Simulation summary

Fe₄Co (C2/m), (100)-oriented surface, slab thickness = 10.4 Å
functional: r2SCAN
remark: doubtful: it includes the strain energy of another functional's geometry
specific surface energy: 3.44 J/m²

MnP-type WP
functional: PBE
volume: 14.7 A^3/atom
measured: volume 14.39 Å³/atom (diffraction)

SnGe (P3m1), V_Sn (q = 0) (site 3 of 3), 24 atoms per supercell
functional: RPBE
remark: doubtful
N(E) within ~0.4 eV of EF: 0.309 states/eV per atom

alpha-GeTe (R3m), (11-20) surface, 8.3 Å film
functional: SCAN
remark: doubtful: it includes the strain energy of another functional's geometry
specific surface energy: 0.28 J/m²

NiAl₂O₄ spinel
functional: PBEsol
a-axis lattice constant: 8.075 angstrom
volumetric mass density: 4.456 g cm⁻³
mean distance to the closest neighbouring atom: 1.918 angstrom
average distance d_avg from Ni to the 4 nearest atoms: 1.940 angstrom
measured: a = 8.05 Å (spinel), density 4.45 g/cm³ (293 K)

MoCoSi (F4̄3m)
functional: PET-OMat-S (machine-learned potential)
lowest ω_opt(Γ) (< 0 if imaginary): 256.7 1/cm

cuprite Cu₂O, (111)-oriented surface, slab thickness = 5.0 Å
functional: HSE03
computed minimum direct energy gap: 1.744 eV
measured: bulk Cu2O (Pn-3m): band gap 2.1 eV (direct)

W₃S₃TeSe₂ (Cm)
functional: r2SCAN+D3(BJ)
hole eff. mass (directional harmonic avg.): 0.769 m₀

CuAl2-type AgIn₂
functional: LAK
remark: doubtful
N(E) within ~0.4 eV of EF: 0.417 states/eV per atom

rutile TiO₂
functional: PBE
E_f: -3.04 eV per atom
measured: formation enthalpy -945 kJ/mol (rutile, 298 K)

Co4Pt2Ni (C2/m)
functional: MACE-MPA-0 (machine-learned potential)
G_VRH: 93.99 GPa
Young's modulus E in the Hill approximation: 246.9 GPa
νH: 0.313
polycrystalline longitudinal sound velocity: 5.175 km/s
transverse acoustic velocity vT in polycrystalline form: 2.698 km/s
Debye temperature (elastic): 386.5 K

RuPd₂Bi₃ (R3̄c)
functional: rev-vdW-DF2
N(E) within ~0.4 eV of EF: 0.614 states/eV per atom

Cs₂TiCl₃Br₃ (R3m), (112̄0)-oriented surface, slab thickness = 7.4 Å
functional: HSE06
electron affinity χ: 4.16 eV

TaWSi₄ (Cmmm), (010)-oriented surface, slab thickness = 15.9 Å
functional: SevenNet-0 (machine-learned potential)
specific surface energy: 1.19 J/m²

Rb₃Bi (P6₃/mmc), V_Bi (q = 0), 24 atoms per supercell
functional: PBE
N(E) within ~0.4 eV of EF: 0.288 states/eV per atom

MgS (P63mc), neutral Mg vacancy (site 3 of 4), 64-atom cell
functional: r2SCAN+D3(BJ)-ATM
total magnetization of the cell: 2 Bohr magnetons
largest local spin magnetic moment μ_spin: 0.412 Bohr magnetons